According to r2SCAN+rVV10, PdSeICl [P-1, triclinic] has a volume of 26.7 Å³/atom.
At the r2SCAN+rVV10 level, the lead neptunium sulfide Pb2NpS4 [Pbam, orthorhombic] shows a volume of 26.4 Å³/atom.
According to r²SCAN, Yb3Co4Ge13 [Pm-3n] has a volume of 16.5 Å³/atom.
At the r2SCAN+rVV10 level, the cerium bromide CeBr8 [C2/c, monoclinic] shows a volume of 35.5 Å³/atom.
According to r²SCAN, SrSb2B4O12 [C2/c, monoclinic] has a volume of 11.6 Å³/atom.
According to r²SCAN, the scandium palladium arsenide ScPd5As [P4/mmm, tetragonal] has a volume of 16.0 Å³/atom.
At the r²SCAN level, TmAsSe [Pnma] shows a volume of 21.5 Å³/atom.
At the r²SCAN level, Ba2Pd2Ge [Fdd2] shows a volume of 26.3 Å³/atom.
According to r²SCAN, Li2GeO3 [C2/m] has a volume of 8.4 Å³/atom. Experimentally, Li2GeO3 (Cmc21) has a volume of 10.66 Å³/atom (diffraction).
According to r²SCAN, YHf3Ir2 intermetallic [Pmc2_1, orthorhombic] has a volume of 20.9 Å³/atom.
According to r²SCAN, Ta2IrPd6 intermetallic [C2/m, monoclinic] has a volume of 15.3 Å³/atom.
According to r²SCAN, ZrTaSn intermetallic [I4/mmm, tetragonal] has a volume of 21.2 Å³/atom.
At the r²SCAN level, the barium ruthenium gallium phosphide BaRuGaP [P4/nmm, tetragonal] shows a volume of 24.1 Å³/atom.
According to r2SCAN+rVV10, C18H15AlCl3P [P-1, triclinic] has a volume of 11.8 Å³/atom.
According to r²SCAN, BaMg2IrGe [P4/mmm] has a volume of 24.7 Å³/atom.
At the r2SCAN+U level, the magnesium nickel fluoride MgNiF5 [C2/c, monoclinic] shows a volume of 11.5 Å³/atom.
At the r²SCAN level, the barium calcium mercury fluoride BaCaHg2F8 [I-4m2, tetragonal] shows a volume of 15.3 Å³/atom.
At the r²SCAN level, Sc2Ag3In3 intermetallic [Pmmm, orthorhombic] shows a volume of 20.5 Å³/atom.
According to r²SCAN, the potassium scandium zirconium sulfide K3Sc3ZrS8 [R-3m, rhombohedral] has a volume of 24.3 Å³/atom.
At the r2SCAN+U level, the tin vanadium fluoride Sn2VF6 [P-3m1, trigonal] shows a volume of 15.6 Å³/atom.
At the r2SCAN+rVV10 level, the indium aluminum sulfide In4AlS6 [Cc, monoclinic] shows a volume of 25.3 Å³/atom.
According to r²SCAN, Ta6W5Mn [Immm] has a volume of 16.6 Å³/atom.
At the r2SCAN+U+rVV10 level, the cadmium cobalt bromide Cd2CoBr6 [P-31m, trigonal] shows a volume of 27.5 Å³/atom.
At the r²SCAN level, the gadolinium ruthenium boride GdRu4B4 [I4_1/acd, tetragonal] shows a volume of 11.6 Å³/atom.